Computed values

* BaMnPtO6 (space group P312), calculated at 600 K: r²SCAN lattice thermal conductivity (a) 3.6 W/(m K), lattice thermal conductivity (b) 3.6 W/(m K), lattice thermal conductivity (c) 1.5 W/(m K)
* 2H-CuFeO2 (space group P63/mmc), calculated at 300 K: r2SCAN+U lattice thermal conductivity (a) 16 W/(m K), lattice thermal conductivity (b) 16 W/(m K), lattice thermal conductivity (c) 35 W/(m K); vs observed: CuFeO2 (R-3m): thermal conductivity 8.6 W/(m K) (301 K), thermal conductivity 6 W/(m K) (304 K)
* Li3BO3 (space group P21/c), at 600 K: r²SCAN lattice thermal conductivity (a) 3.9 W/(m K), lattice thermal conductivity (b) 3.2 W/(m K), lattice thermal conductivity (c) 4.2 W/(m K)
* HfSiO4 (space group I41/amd), at 300 K: r²SCAN lattice thermal conductivity (a) 19 W/(m K), lattice thermal conductivity (b) 19 W/(m K), lattice thermal conductivity (c) 22 W/(m K); vs observed: thermal conductivity 13.3 W/(m K) (polycrystal, 97.6% dense, 303 K, laser flash and hot disk)
* BiAu3O6 (space group C2/m), calculated at 600 K: r²SCAN lattice thermal conductivity 1.9 W/(m K), isotopically pure lattice thermal conductivity 1.9 W/(m K), lattice thermal conductivity in 100 nm grains 1.7 W/(m K), lattice thermal diffusivity 0.72 mm²/s, isochoric heat capacity 2.66 MJ/(m³ K), heat capacity weighted anharmonic linewidth percent of frequency 7.7
* α-CdP2, calculated at 300 K: r²SCAN lattice thermal conductivity 9.3 W/(m K), isotopically pure lattice thermal conductivity 9.4 W/(m K), lattice thermal conductivity in 100 nm grains 2.9 W/(m K), lattice thermal diffusivity 6.0 mm²/s, isochoric heat capacity 1.55 MJ/(m³ K), heat capacity weighted anharmonic linewidth percent of frequency 1.1; vs observed: CdP2 (P43212): thermal conductivity 15 W/(m K) (single crystal, 300 K)
* Ag2InGaSe4 (space group I-4), calculated at 300 K: r2SCAN+rVV10 lattice thermal conductivity 0.54 W/(m K), isotopically pure lattice thermal conductivity 0.54 W/(m K), lattice thermal conductivity in 100 nm grains 0.48 W/(m K), lattice thermal diffusivity 0.35 mm²/s, isochoric heat capacity 1.53 MJ/(m³ K), heat capacity weighted anharmonic linewidth percent of frequency 6.7
* Ag2FeInO4 (space group P-3m1), at 600 K: r2SCAN+U lattice thermal conductivity (a) 6.1 W/(m K), lattice thermal conductivity (b) 6.1 W/(m K), lattice thermal conductivity (c) 8.2 W/(m K)
* Ba2B2O5 (space group P-1), calculated at 300 K: r²SCAN lattice thermal conductivity (a) 1.8 W/(m K), lattice thermal conductivity (b) 1.1 W/(m K), lattice thermal conductivity (c) 1.3 W/(m K)
* Sr2ZnCoO2Se2 (space group P3m1), at 300 K: r²SCAN lattice thermal conductivity (a) 6.6 W/(m K), lattice thermal conductivity (b) 6.6 W/(m K), lattice thermal conductivity (c) 3.1 W/(m K)
* CaSnSe3 (space group R-3), calculated at 300 K: r2SCAN+rVV10 lattice thermal conductivity 2.3 W/(m K), isotopically pure lattice thermal conductivity 2.3 W/(m K), lattice thermal conductivity in 100 nm grains 1.6 W/(m K), lattice thermal diffusivity 1.6 mm²/s, isochoric heat capacity 1.45 MJ/(m³ K), heat capacity weighted anharmonic linewidth percent of frequency 2.4
* Ba3In(BO3)3 (space group R-3), calculated at 300 K: r²SCAN lattice thermal conductivity 2.5 W/(m K), isotopically pure lattice thermal conductivity 2.6 W/(m K), lattice thermal conductivity in 100 nm grains 1.8 W/(m K), lattice thermal diffusivity 1.2 mm²/s, isochoric heat capacity 2.07 MJ/(m³ K), heat capacity weighted anharmonic linewidth percent of frequency 2.6
* Ti2Cu (space group I4/mmm), calculated at 600 K: r²SCAN (remark: metallic, and in good metals electrons carry most of the heat; by r2SCAN, their part is 28 W/(m K) at 300 K; the lattice part leaves out scattering by electrons, so may be too high) lattice thermal conductivity (a) 4.0 W/(m K), lattice thermal conductivity (b) 4.0 W/(m K), lattice thermal conductivity (c) 3.2 W/(m K)
* SnSe2 (space group R-3m), calculated at 600 K: r2SCAN+rVV10 lattice thermal conductivity (a) 4.8 W/(m K), lattice thermal conductivity (b) 4.8 W/(m K), lattice thermal conductivity (c) 0.83 W/(m K)
* RbInTe2 (space group I4/mcm), at 300 K: r2SCAN+rVV10 lattice thermal conductivity (a) 1.0 W/(m K), lattice thermal conductivity (b) 1.0 W/(m K), lattice thermal conductivity (c) 2.4 W/(m K)
* CrNbO4 (space group I41md), at 600 K: r2SCAN+U lattice thermal conductivity 4.7 W/(m K), isotopically pure lattice thermal conductivity 4.7 W/(m K), lattice thermal conductivity in 100 nm grains 3.8 W/(m K), lattice thermal diffusivity 1.3 mm²/s, isochoric heat capacity 3.49 MJ/(m³ K), heat capacity weighted anharmonic linewidth percent of frequency 4.9